Rb4ZrPtBr12 (space group P-3m1)
functional: GGA-PBEsol
average volume per atom: 33.1 Å³/atom

GeSiC2 (space group P-6m2)
functional: GFN1-xTB (tight binding)
remark: doubtful: it relaxed to a cell whose proportions differ from the given one's by over 8%
average volume per atom: 17.9 Å³/atom

Ba3SrZr2Sn2O12 (space group I4mm)
functional: SevenNet-0 (machine-learned potential)
average volume per atom: 14.9 Å³/atom

BeSnCTe (space group I212121), at 1.5 GPa
functional: r²SCAN
average volume per atom: 19.1 Å³/atom

Hf2ZrCN2 (space group P-3m1)
functional: GGA-PBE
average volume per atom: 12.1 Å³/atom

2H-AgNiO2 (space group P6_3/mmc)
functional: GGA-PBE
average volume per atom: 11.7 Å³/atom
experiment: AgNiO2 (R-3m): volume = 11.45 Å³/atom (diffraction)

Ge3Si3N8 (space group R-3m)
functional: GGA-PBE
average volume per atom: 9.3 Å³/atom

TiMoS3 (space group P2_1/m), -2.25% biaxial strain in the (001) plane
functional: GFN1-xTB (tight binding)
remark: doubtful: it relaxed to a cell whose proportions differ from the given one's by over 8%
average volume per atom: 17.9 Å³/atom

pyrophanite (MnTiO3)
functional: GGA-PBEsol
average volume per atom: 10.6 Å³/atom
experiment: volume = 10.89 Å³/atom (diffraction)

HfTiWN3 (space group P3m1)
functional: DFT-LDA
average volume per atom: 10.0 Å³/atom

GeSi3C6 (space group Cm), -1.2% biaxial strain in the (010) plane
functional: CHGNet 0.3.0 (machine-learned potential)
remark: doubtful: it relaxed to a cell whose proportions differ from the given one's by over 8%
average volume per atom: 9.5 Å³/atom

HfMoN2 (space group P-6m2)
functional: RPBE
average volume per atom: 11.0 Å³/atom

LiPbLaHf3O9 (space group P3m1)
functional: MACE-MPA-0 (machine-learned potential)
average volume per atom: 14.3 Å³/atom

LaTaO4 (space group P-4m2)
functional: SevenNet-l3i5 (machine-learned potential)
average volume per atom: 12.8 Å³/atom
experiment: LaTaO4 (Cmc21): volume = 13.72 Å³/atom (diffraction)

Ge2BiSb3Te8 (space group C222)
functional: GGA-PBE
average volume per atom: 32.8 Å³/atom

PdCuSn8 (space group C222)
functional: PET-OMat-S (machine-learned potential)
average volume per atom: 25.0 Å³/atom